DFT results

InAl3Te4 in P6_3mc, #186 | r2SCAN | ordinary refractive index: 2.821 | refractive index n_c (E ∥ c): 2.500
K2CaZr(C2O4)4·8H2O in I-4, #82 | r2SCAN and r2SCAN+rVV10 | ordinary refractive index: 1.551 | refractive index n_c (E ∥ c): 1.549
K3Na4Si3(BF4)F18 in Imm2, #44 | r2SCAN | index of refraction for a-polarized light: 1.349 | refractive index for light polarized along the b axis: 1.350 | refractive index n_c (E ∥ c): 1.347
BaGa2O4 in P6322 | r2SCAN | ordinary refractive index: 1.797 | refractive index n_c (E ∥ c): 1.780
Sr2MgSb2 in Cmc2_1, #36 | r2SCAN and r2SCAN+rVV10 | index of refraction for a-polarized light: 2.928 | refractive index for light polarized along the b axis: 2.861 | refractive index n_c (E ∥ c): 2.875
Al2SbAs in P-4m2, #115 | r2SCAN | ordinary refractive index: 3.048 | refractive index n_c (E ∥ c): 3.082
PZT 60/40 in Cmm2, #35 | r2SCAN | index of refraction for a-polarized light: 2.421 | refractive index for light polarized along the b axis: 2.420 | refractive index n_c (E ∥ c): 2.355; vs experimental value: PbZr0.6Ti0.4O3 (alloy, R3m): refractive index = 2.45 (film, at 800 nm, ellipsometry)
Mg3CdTe4 in P-4m2, #115 | r2SCAN and r2SCAN+rVV10 | ordinary refractive index: 2.345 | refractive index n_c (E ∥ c): 2.330
W3Se2S4 in P3m1, #156 | r2SCAN | ordinary refractive index: 3.656 | refractive index n_c (E ∥ c): 2.251
CaZnO2 in Pna2_1, #33 | r2SCAN | index of refraction for a-polarized light: 1.903 | refractive index for light polarized along the b axis: 1.871 | refractive index n_c (E ∥ c): 1.872
NbSeO5 in P1, #1 | r2SCAN and r2SCAN+rVV10 | refractive index n for polarisation along θ = 79° from z, φ = −77° from x: 1.871 | refractive index n for polarisation along θ = 65° from z, φ = −172° from x: 2.027 | refractive index n for polarisation along θ = 27° from z, φ = 35° from x: 2.220
GeTaF7 in P2_1, #4 | r2SCAN and r2SCAN+rVV10 | refractive index for light polarized along the b axis: 1.646 | refractive index n for polarisation along θ = 74° from z, φ = 180° from x: 1.656 | refractive index n for polarisation along θ = 16° from z, φ = 0° from x: 1.696
Ag2GaBO4 in I-4, #82 | r2SCAN | ordinary refractive index: 2.135 | refractive index n_c (E ∥ c): 2.100
BeZnSi2As4 in I-4, #82 | r2SCAN | ordinary refractive index: 3.197 | refractive index n_c (E ∥ c): 3.235
Al5Sb3Te3 in Pmm2, #25 | r2SCAN | index of refraction for a-polarized light: 2.914 | refractive index for light polarized along the b axis: 2.919 | refractive index n_c (E ∥ c): 2.908
MgCd4Te5 in I-4m2, #119 | r2SCAN | ordinary refractive index: 2.622 | refractive index n_c (E ∥ c): 2.602
Ba2MgGe2O7 in P-42_1m, #113 | r2SCAN | ordinary refractive index: 1.715 | refractive index n_c (E ∥ c): 1.754
SrLaCoO4 in I4mm, #107 | r2SCAN | ordinary refractive index: 2.501 | refractive index n_c (E ∥ c): 2.415
BaAl2Si3O4N4 in Cmc2_1, #36 | r2SCAN | index of refraction for a-polarized light: 1.822 | refractive index for light polarized along the b axis: 1.756 | refractive index n_c (E ∥ c): 1.804
MgZnSe2 in I-42d | r2SCAN and r2SCAN+rVV10 | ordinary refractive index: 2.270 | refractive index n_c (E ∥ c): 2.286
disilicon dinitride oxide in Cmc2_1, #36 | r2SCAN | index of refraction for a-polarized light: 1.729 | refractive index for light polarized along the b axis: 1.798 | refractive index n_c (E ∥ c): 1.833; vs experimental value: refractive index = 1.74 (at 589 nm, least principal value), refractive index = 1.74 (sinoite, at 589 nm, least principal value)
ScInTe3 in Cmc2_1, #36 | r2SCAN and r2SCAN+rVV10 | index of refraction for a-polarized light: 3.184 | refractive index for light polarized along the b axis: 2.746 | refractive index n_c (E ∥ c): 3.364
La4Cu4O4SeS3 in P4mm | r2SCAN | ordinary refractive index: 2.667 | refractive index n_c (E ∥ c): 2.464
GeP2Se6 in R3, #146 | r2SCAN and r2SCAN+rVV10 | ordinary refractive index: 3.355 | refractive index n_c (E ∥ c): 2.633